Calculated properties

- thortveitite-type In<sub>2</sub>Si<sub>2</sub>O<sub>7</sub>(110) surface, 15.7 Å thick film: PBEsol (remark: doubtful: it includes the strain energy of another functional's geometry) surface energy 0.96 J/m²
- LaY in P3m1, K substituting for La (site 1 of 2), 4.17% K: r²SCAN lattice constant a 3.702 Å, lattice constant c 11.94 Å, mean distance from the doped site to its 12 nearest neighbours 3.849 Å, change in volume per atom 0.735 %
- polydymite (Ni<sub>3</sub>S<sub>4</sub>), neutral point defect v<sub>Ni</sub> (6-fold site), 28-atom host supercell: PBEsol mean outward shift of the defect site's first shell of neighbours -0.041 Å, largest shift of a host atom 0.144 Å
- Ga<sub>4</sub>Se<sub>3</sub>S in P3m1, neutral point defect S<sub>Se</sub> (site 4 of 6), relative to the pure elements, supercell of 48 atoms: r²SCAN+D3(BJ) defect formation energy -0.29 eV
- TaCu<sub>3</sub>Se<sub>2</sub>S<sub>2</sub> in Cmm2: PET-OMat-S+D3(BJ) (machine-learned potential) energy of formation -0.52 eV per atom
- ZnCd<sub>3</sub>S<sub>2</sub>Se<sub>2</sub>(010) surface in Cm, 6.3 Å thick film: PBE mean distance to the nearest neighbour 2.455 Å, distance between the film's outermost nuclei 4.652 Å, shortest distance between two atoms 2.327 Å
- Al<sub>2</sub>SeS in P-6m2, neutral point defect Al<sub>Se</sub>, relative to the pure elements, supercell of 32 atoms: LDA (remark: doubtful: it includes the strain energy of another functional's geometry) defect formation energy 4.02 eV
- MoSeS in P-3m1, sheet, 4 layers: HSE06@PBE calculated band gap 1.17 eV [expt.: MoSeS (P3m1): optical gap 1.78 eV (film, 1 layer, 0 K, photoluminescence of the neutral exciton)]
- A15 Nb3Sn in Pm-3n, Cd substituting for Sn, 1 in 8: PBEsol substitution energy 1.70 eV
- Ge<sub>2</sub>SeS in Pmc2<sub>1</sub>, two-dimensional (2D) nanosheet, number of layers: 2: rev-vdW-DF2 (remark: doubtful) ionization potential 4.76 eV [expt.: Ge2SeS (alloy, Pnma): ionisation energy 5.6 eV (XPS)]
- AlScN<sub>2</sub>(11-20) surface in P3m1, 10.0 Å thick film: HSE06 electron affinity 1.74 eV
- delafossite InAgO<sub>2</sub> in R-3m: revPBE+D3(BJ) (remark: doubtful) hole mass (harmonic mean over directions) 0.861 m_e
- InBiSe<sub>3</sub> in R3m: PBE+D3(BJ) energy of formation -0.45 eV per atom
- Zr2NiZnAl2 in C2/m, (010) surface, 7.6 Å film: PBEsol calculated band gap 0.00 eV
- ScCdInO4 in R3m: PBE0+D3(BJ)-ATM calculated band gap 3.52 eV
- In<sub>2</sub>PBr in Pmn2<sub>1</sub>: PET-OMAD-S (machine-learned potential) (remark: without LO-TO splitting) top optical phonon 316 cm⁻¹